Computed values

Calculations on gallium-site zinc (2-fold site) in Ga₅Fe [I4/mcm, no. 140] (site fraction 1/20) with HSE12s (remark: doubtful) yield a total spin moment per cell of 10.88 μB. With DFT-PBEsol, we obtain for wolframite-type TaGaO₄ a theoretical largest E_g near the Fermi energy of 3.513 eV and a theoretical E_gap (HOMO-LUMO) of 3.513 eV. Experimentally, TaGaO4 (P2/c) has a band gap of 4.61 eV (powder, diffuse reflectance). With DFT-PBEsol, we obtain for a neutral tungsten vacancy in MoW₄O₁₂ [I4/mmm, no. 139] (34 atoms/cell) a D(E) averaged from about 0.4 eV below to about 0.4 eV above E_F of 0.244 states/eV per atom, a DOS spin polarization near E_F of -5.12 % and a maximum site-projected spin moment of 1.274 μB. With rMS-RPBEl, we obtain for MgRh4Se8 [F-43m] a D(E) averaged from about 0.4 eV below to about 0.4 eV above E_F of 0.609 states/eV per atom. With DFT-r2SCAN, we obtain for ruthenium-site rhenium in CsCl-type AlRu (site fraction 1/16) a D(E) averaged from about 0.4 eV below to about 0.4 eV above E_F of 0.691 states/eV per atom. With mBEEF, we obtain for Ti₃Se [Cmcm, no. 63] (remark: doubtful: it includes the strain energy of another functional's geometry) a heat of formation of -0.63 eV atom⁻¹. With r2SCAN-L, we obtain for the (101) surface of Ti5Fe4Ga [P4/mmm] (11.5 Å film) a work function of 3.80 eV. With DFT-PBEsol, we obtain for C substituting for N (site 1 of 8) in W5Cr3N8 [P3m1] (12.5% C) a D(E) averaged from about 0.4 eV below to about 0.4 eV above E_F of 0.548 states/eV per atom, a DOS spin polarization near E_F of 21.09 %, a total spin moment per cell of 4.907 μB and a maximum site-projected spin moment of 1.492 μB. With rVV10, we obtain for Cr₂TiTe₆ [C2/m, no. 12] a lattice parameter along the a axis of 14.34 Å, a lattice constant b of 3.859 Å, a lattice parameter c of 9.219 Å, a ρ of 6.238 g cm⁻³, an average nearest-neighbor distance of 2.734 Å and a cell angle beta (conventional cell) of 106.8 degrees. Calculations on a (010) slab of IrSb₂ [P2₁/c, no. 14] (slab thickness = 13.1 Å) with DFT-HSE06 (remark: doubtful: it includes the strain energy of another functional's geometry) yield a surface energy of 1.28 J/m². Calculations on Bi₂Sr₂O₅ [Pnma, no. 62] with DFT-HSE06 yield a theoretical largest E_g near the Fermi energy of 3.269 eV and a theoretical E_gap (HOMO-LUMO) of 3.269 eV. With DFT-r2SCAN, we obtain for selenium-site nitrogen (site 3 of 4) in 6R-TaSe₂ [R3m, no. 160] (site fraction 1/16) a D(E) averaged from about 0.4 eV below to about 0.4 eV above E_F of 0.522 states/eV per atom. With DFT-HSE06, we obtain for ScZrPd4Ga2 [P-6m2] a D(E) averaged from about 0.4 eV below to about 0.4 eV above E_F of 0.473 states/eV per atom. Calculations on ordered In₀.₅Al₀.₅S [C2, no. 5] with DFT-PBEsol yield a cell volume per atom of 25.5 Å³/atom. With SOGGA, we obtain for the (110) surface of Ba2MgSeO6 [Fm-3m] (8.4 Å film) (remark: doubtful: it includes the strain energy of another functional's geometry) a surface energy of 1.17 J/m². Calculations on AuPdV [I4mm, no. 107] with DFT-HSE06 yield a D(E) averaged from about 0.2 eV below to about 0.2 eV above E_F of 0.771 states/eV per atom and an average band velocity magnitude at E_F of 4.036 10⁵ m/s. With DFT-PBEsol, we obtain for silver-site palladium in Ag₂Au₃Ba₃ [P2₁/m, no. 11] (site fraction 1/8) a substitution energy of -0.32 eV. With DFT-r2SCAN, we obtain for a neutral indium vacancy (site 1 of 2) in ordered In₀.₇₅Ga₀.₂₅Sb [P4̄m2, no. 115] (32 atoms/cell) an average outward breathing displacement of the defect's nearest neighbours of -0.342 Å and a maximum host-atom displacement Δr_max of 0.342 Å. Calculations on Hf2Zr2TaSe10 [P-3m1] with SG4 yield a D(E) averaged from about 0.4 eV below to about 0.4 eV above E_F of 0.240 states/eV per atom. Calculations on Zn₂MgK₃As₃O₁₂ [C2, no. 5] with MACE-MPA-0 (machine-learned potential) yield a modulus of rigidity (Hill average) of 16.59 GPa, a VRH Young's modulus of 44.46 GPa, a Γ-point frequency of the computational cell's topmost phonon branch of 866.5 cm⁻¹, a KMgAsO₄–KZnAsO₄ mixing energy (I4̄ endmembers as reference) of 0.337 meV/atom, a Poisson's ratio (Hill) of 0.340 and a longitudinal sound velocity v_l (polycrystalline) of 4.771 km s⁻¹. With M06-SX, we obtain for cubic Hf₃N₄ a theoretical largest E_g near the Fermi energy of 2.289 eV and a theoretical E_gap (HOMO-LUMO) of 2.289 eV. In the lab, Hf3N4 (I-43d) shows a band gap of 2.05 eV (soft X-ray absorption and emission spectroscopy). With B3LYP, we obtain for VAlO₄ [P2/c, no. 13] a theoretical largest E_g near the Fermi energy of 3.290 eV and a theoretical E_gap (HOMO-LUMO) of 3.290 eV. Calculations on ordered InP₀.₂As₀.₈ [Imm2, no. 44] with WC yield a theoretical electronic band gap of 0.00 eV. Calculations on a (110) slab of SnTi₂Ca₂O₈ [C2/m, no. 12] (slab thickness = 15.8 Å) with vdW-DF2 yield an ionization energy of 6.56 eV. With rVV10, we obtain for a sheet of Ta₂MnF₁₂ [P1̄, no. 2] (2 monolayers) a magnetic moment per atom of 0.33 μ_B/atom. With BEEF-vdW, we obtain for lanthanum-site potassium (site 1 of 2) in La₆Sb₅Se [C2/m, no. 12] (site fraction 1/18) (remark: doubtful: it includes the strain energy of another functional's geometry) a substitution energy of 2.01 eV. Calculations on NbSe₂ [Cm, no. 8] with DFT (LDA) yield a cell volume per atom of 20.5 Å³/atom. As measured, NbSe2 (P-6m2) has a volume of 21.56 Å³/atom (diffraction). Calculations on Sn substituting for Bi in Ca2BiAs [P4/mmm] (1 in 8) with r2SCAN+SOC yield a D(E) averaged from about 0.4 eV below to about 0.4 eV above E_F of 0.444 states/eV per atom. With DFT-PBEsol, we obtain for NbGaSr₂O₆ [I4/m, no. 87] a softest optical mode frequency at q = 0 (negative if unstable) of 24.42 cm⁻¹, a mean electronic dielectric constant ε_∞ of 4.795, a directionally averaged long-wavelength refractive index of 2.190 and a Δn (n_e − n_o) of 0.013. Calculations on InIr₂Nb₂ [P4/mbm, no. 127] with DFT-r2SCAN yield a D(E) averaged from about 0.4 eV below to about 0.4 eV above E_F of 0.490 states/eV per atom. Calculations on NiNaO₂ [P2₁/c, no. 14] with r2SCAN+rVV10 yield a maximum site-projected spin moment of 0.863 μB. When NiNaO2 (monoclinic Jahn-Teller distorted layered structure, C2/m) is measured, the ordered moment is 1 μB (powder, for Ni, neutron diffraction). With optB88-vdW, we obtain for the neutral carbon interstitial in AuTi₆As₂ [P31m, no. 157] (27 atoms/cell) a D(E) averaged from about 0.4 eV below to about 0.4 eV above E_F of 0.765 states/eV per atom.